Calculations on rock salt CaSe (Fm-3m) with PBE yield a cell volume per atom of 26.4 Å3/atom.

With PBE+U, we obtain for monoclinic Sr6FeIr2O12 (C2/m) a calculated E_g sampled on the k-grid (possibly larger than the full-zone gap, set to 0 when less than 0.1 eV) of 0.00 eV.

Calculations on fluorite-type Al2Cu (Fm-3m) (-3% biaxial strain in the (001) plane) with SCAN yield a calculated energy band gap of 0.00 eV. Measurements on unstrained Al2Cu (Al2Cu type, I4/mcm) find a band gap of 0 eV (a metal, no gap).

With PBE+D3(BJ), we obtain for PbZnTe2 (P-6m2) (at 1.5 GPa) an a of 4.262 angstrom, a c-axis length of 17.21 angstrom, a mass per unit volume of 6.473 g/cm^3, an average nearest-neighbor distance of 2.775 angstrom, a shortest Zn–neighbor distance in the first coordination shell of 2.556 angstrom and a longest center-to-vertex distance in the Zn coordination polyhedron of 2.556 angstrom.

With PBE, we obtain for tetragonal Zr4FeP (P4/mcc) a ΔH_f of -0.56 eV per atom.

With PBE, we obtain for V4AlS8 (F-43m) (+3.38% shear strain between [001] and [110]) a total magnetic moment per atom of 0.38 μB per atom.

With PBE, we obtain for hexagonal BaPtSn (P-6m2) a cell volume per atom of 30.4 Å3/atom.

Calculations on monoclinic In10GaSn (C2) with MACE-MPA-0 (machine-learned potential) yield a cell volume per atom of 26.7 Å3/atom.

Calculations on B2 RuAl (Pm-3m) (at 3 GPa) with PBE (remark: without LO-TO splitting) yield a top zone-centre optical mode of 318 cm⁻¹.

Calculations on In2AlB3As6 (P-6) with PET-OMat-S (machine-learned potential) (remark: doubtful: it includes the strain energy of another functional's geometry) yield a ΔH_f of 0.43 eV per atom.

Calculations on α-Ge3N4 with HSE06@PBE yield a calculated energy band gap of 3.69 eV.

Calculations on cubic KCr3Mn4O12 (Im-3) with r²SCAN yield a total magnetic moment per atom of 1.15 μB per atom.

With PW91, we obtain for orthorhombic Ag2S (Cmcm) ((001) biaxial strain, ε = -1.6%) (remark: doubtful: it relaxed to a cell whose proportions differ from the given one's by over 8%) a cell volume per atom of 22.2 Å3/atom. Experimentally, unstrained Ag2S (P21/c) has a volume of 18.90 Å³/atom (diffraction).

With RPBE, we obtain for orthorhombic ordered W0.5Mo0.5O2 (Cmmm) (ε_[010] = -1.5%, uniaxial) (remark: doubtful: it includes the strain energy of another functional's geometry) a strain energy of 9.264 meV atom⁻¹.

With PET-OMAD-S (machine-learned potential), we obtain for zinc-blende GaBi (F-43m) (+0.5% uniaxial strain along [110]) a strain energy of 0.100 meV atom⁻¹ and a uniaxial stress σ (positive in tension) of 0.209 GPa.

With PBE, we obtain for rhombohedral VNiF (R3m) ((0001) biaxial strain, ε = -1.5%) a DOS near E_F (about ±0.2 eV) of 0.940 states/eV per atom, an average band velocity magnitude at E_F of 2.687 10⁵ m/s, a strain energy of 5.373 meV atom⁻¹ and an average of the two in-plane principal stresses (tension taken as positive) of -4.910 GPa.

With PBEsol, we obtain for Ge2CO6 (C2) (+3% shear strain between [010] and [100]) a direction-averaged hole mass m_h (harmonic mean) of 3.584 m0, a strain energy of 1.067 meV atom⁻¹ and a shear stress component of 1.018 GPa.

With rSCAN, we obtain for L12 TiZn3 (Pm-3m) a DOS near E_F (about ±0.2 eV) of 0.768 states/eV per atom and an average band velocity magnitude at E_F of 3.760 10⁵ m/s.

Calculations on orthorhombic MnFe2Co (Pmmm) with MEAM (force field) yield a cell volume per atom of 11.6 Å3/atom.

Calculations on SiGeAs2O (P21) with rSCAN (remark: doubtful: it includes the strain energy of another functional's geometry) yield a ΔH_f of -0.60 eV per atom.

Calculations on In2PSb (R3m) with PET-OMat-S (machine-learned potential) yield an isotropic shear modulus μ (Hill approximation) of 20.62 GPa, a VRH Young's modulus of 53.43 GPa, an elastic tensor component C11 of 75.36 GPa, an elastic tensor component C12 of 27.68 GPa, an elastic tensor component C13 of 24.89 GPa and an elastic tensor component C33 of 86.52 GPa.

Calculations on lead-tin yellow type I (Pb2SnO4) (P4_2/mbc) ((100) biaxial strain, ε = -1.2%) with PBE yield a c-axis length of 6.403 angstrom, a mass per unit volume of 7.746 g/cm^3, an average nearest-neighbor distance of 2.139 angstrom, a shortest Sn–neighbor distance in the first coordination shell of 2.085 angstrom, a longest center-to-vertex distance in the Sn coordination polyhedron of 2.128 angstrom and an out-of-plane strain ε_⊥ for the (100) orientation of 1.646 %. In the lab, unstrained Pb2SnO4 (tetragonal, P42/mbc) shows a = 8.738, c = 6.313 Å.

With PBE, we obtain for hexagonal La3AgGeS7 (P6_3) (+2% biaxial strain in (0001), no Poisson relaxation) a direction-averaged hole mass m_h (harmonic mean) of 1.137 m0, a strain energy of 7.172 meV atom⁻¹ and an average of the two in-plane principal stresses (tension taken as positive) of 2.449 GPa.

Calculations on tetragonal ErSbO4 (I-4m2) with PET-OMat-S (machine-learned potential) yield a cell volume per atom of 15.0 Å3/atom.

With LAK, we obtain for hexagonal TiRh (P-6m2) (remark: doubtful: it relaxed to a cell whose proportions differ from the given one's by over 8%) a ΔH_f of -0.46 eV per atom. As measured, TiRh (phase not stated) has a formation enthalpy of -143 kJ/mol, or -0.741 eV/atom (calorimetry at 1400 K, high-temperature mixing calorimetry).

Calculations on cubic HfO2 (Fm-3m) with r²SCAN yield an average electron effective mass of 0.86 m0.

Calculations on tetragonal ordered Cd0.25Zn0.75O (P-4m2) with MACE-MPA-0 (machine-learned potential) yield an elastic tensor component C44 of 46.32 GPa, a Hill-averaged Poisson ratio of 0.371, a longitudinal sound velocity v_l (polycrystalline) of 5.239 km s⁻¹, a transverse elastic wave velocity in the polycrystal of 2.371 km s⁻¹ and a θ_D^el of 334.7 K.

Calculations on tetragonal ScCo4Al8 (I4/mmm) ((110) biaxial strain, ε = +1.6%) with PET-OMat-S (machine-learned potential) yield a cell volume per atom of 14.2 Å3/atom.

Calculations on Cs2AgInI6 (Fm-3m) with PBE+D3(BJ) yield a cell volume per atom of 41.9 Å3/atom.

With PBE, we obtain for trigonal ordered Sn0.25Si0.25Ge0.5 (P3m1) (ε_[1-100] = +1.2%, uniaxial) a strain averaged over the two transverse directions of -0.247 %.

Calculations on cubic LuGe2TaO6 (Fm-3m) with mBJ yield an average electron effective mass of 0.36 m0.

Calculations on rhombohedral Ag2FI (R-3m) with PET-MAD-S 1.6 (machine-learned potential) (remark: doubtful: it relaxed to a cell whose proportions differ from the given one's by over 8%) yield a K_0 of 50 GPa.